First-principles data

anglesite (plumbous sulfate) (Pnma, orthorhombic) by r²SCAN => cohesive energy 4.44 eV per atom; vs experimental value: cohesive energy = 2390.4 kJ/mol (298.15 K, atomisation enthalpy at 298 K)
hexagonal niobium diboride by optB86b-vdW => lattice constant a 3.105 Å, lattice constant c 3.323 Å; vs experimental value: a = 3.09, c = 3.31 Å (C32)
alpha-niobium(IV) oxide (I4_1/a, tetragonal) by r2SCAN0 => Debye temperature 624 K; vs experimental value: Debye temperature = 597 K (from elastic constants, from low-temperature ultrasonic elastic constants)
In4Te3 (Pnnm) by revTPSS => volume 31.4 Å³/atom; vs experimental value: volume = 31.62 Å³/atom (diffraction)
La2O2Te (I4/mmm) by vdW-DF3-opt2 => lattice constant a 4.109 Å, lattice constant c 12.991 Å; vs experimental value: a = 4.113, c = 13.08 Å (diffraction)
Au2 Hf1 (I4/mmm, tetragonal) by LAK => formation energy -0.47 eV/atom
titanium dodecaberyllide (I4/mmm, tetragonal) by r2SCAN+rVV10 => bulk modulus 129 GPa; vs experimental value: bulk modulus = 123 GPa
fayalite (iron(II) orthosilicate) by PBE0 (remark: in its own antiferromagnetic order) => net magnetic moment 0.00 μB/atom
Ca1 Zn2 (Imma, orthorhombic) by MS2 => formation energy -0.25 eV/atom; vs experimental value: formation enthalpy = -22.5 kcal/mol (298 K)
1T-zirconium disulphide (P-3m1, trigonal) by HSE06 (remark: of the electrons alone, at long wavelengths) => refractive index 2.50, birefringence 0.931; vs experimental value: refractive index = 1.74 (at 589 nm, least principal value)
gamma-copper monoiodide (F-43m, cubic), r2SCAN+rVV10 optimized structure by r2SCAN with spin-orbit coupling, by independent particles and with the shift to HSE06's gap => electronic permittivity 5.31; vs experimental value: electronic permittivity = 5.5 (zincblende)
eta-TiNi3 (P6_3/mmc, hexagonal) by PBE0 => bulk modulus 216 GPa
Ba4Ru3O10 (Cmce) by BEEF-vdW => volume 15.3 Å³/atom
pyrite-type rhodium diselenide by r2SCAN0 => volume 18.4 Å³/atom; vs experimental value: volume = 17.84 Å³/atom (diffraction)
layered lithium cobalt dioxide by r2SCAN+rVV10 (remark: the highest polar mode's) => TO phonon at Γ 590 cm⁻¹
D8m pentavanadium trisilicide by LAK => lattice constant a 9.459 Å, lattice constant c 4.750 Å; vs experimental value: a = 9.41, c = 4.747 Å (W5Si3 type)
Ce1 Cu2 Si2 (I4/mmm, tetragonal) by r2SCANh (remark: in its own antiferromagnetic order) => net magnetic moment 0.00 μB/atom
Mn3 S12 Sb4 Sm2 (C2/m, monoclinic) by r2SCAN+rVV10 (remark: in its own antiferromagnetic order; 4f moments left out) => net magnetic moment 0.00 μB/atom
sinoite (disilicon dinitride oxide) by r²SCAN => isotropic shear modulus 103 GPa, isotropic Young's modulus 246 GPa, isotropic Poisson's ratio 0.197, elastic constant C12 77.6 GPa, elastic constant C13 50.4 GPa, elastic constant C33 341 GPa; vs experimental value: shear modulus = 100 GPa (ceramic, extrapolated to zero porosity, MgO additive, ultrasonic phase comparison), Young's modulus = 222 GPa (ceramic, hot pressed with 5 wt% MgO, 99% dense), Poisson's ratio = 0.2 (ceramic, extrapolated to zero porosity, MgO additive, ultrasonic phase comparison)
Heusler Rh2MnSn (Fm-3m) by RPBE (remark: in its own antiferromagnetic order) => net magnetic moment 0.00 μB/atom; vs experimental value: saturation moment per atom = 0.775 μB (L21, spontaneous magnetisation at 4.2 or 5 K)
Gd1 In3 (Pm-3m, cubic) by HSE06 => spin moment of Gd 7.19 μB
uranium(II) oxide (Fm-3m, cubic) by HSE06 => spin moment of U 1.77 μB
TbPO4 (I41/amd) by SCAN => elastic constant C33 385 GPa, elastic constant C44 71.9 GPa, elastic constant C66 10.5 GPa
Co2FeSi (Fm-3m) by vdW-DF3-opt2 => lattice constant a 5.586 Å; vs experimental value: a = 5.64 Å (bulk)
lithium zinc phosphide (F-43m, cubic) by HSE06+D3 => formation energy -0.68 eV/atom
uranium diarsenide (P4/nmm, tetragonal) by vdW-DF2 => lattice constant a 4.141 Å, lattice constant c 8.628 Å; vs experimental value: a = 3.954, c = 8.116 Å (diffraction)
sodium nitrite (Imm2, orthorhombic) by r²SCAN => volume 13.0 Å³/atom; vs experimental value: volume = 13.92 Å³/atom (diffraction)
tantalum(V) chloride (C2/m, monoclinic) by BLYP (remark: it relaxed far from the starting structure) => volume 130.7 Å³/atom; vs experimental value: volume = 26.38 Å³/atom (193 K, diffraction)
B3 N1 O10 Pb3 (Pnma, orthorhombic) by revPBE+D3 (remark: D3 may have made this false) => lattice constant a 10.436 Å, lattice constant b 8.092 Å, lattice constant c 11.185 Å; vs experimental value: a = 10.348, b = 7.891, c = 11.212 Å (293 K, diffraction, on the paper's own axes)
Li2BeF4 (R-3) by LDA => volume 10.1 Å³/atom; vs experimental value: volume = 10.82 Å³/atom (diffraction)
Ba3 Cs2 O14 P4 (P2_12_12_1, orthorhombic) by revTPSS => volume 18.0 Å³/atom; vs experimental value: volume = 17.60 Å³/atom (296 K, diffraction)
Heusler Ni2HfAl (Fm-3m, cubic) by vdW-DF2 => formation energy -0.63 eV/atom; vs experimental value: formation enthalpy = -232.8 kJ/mol (high-temperature direct synthesis calorimetry)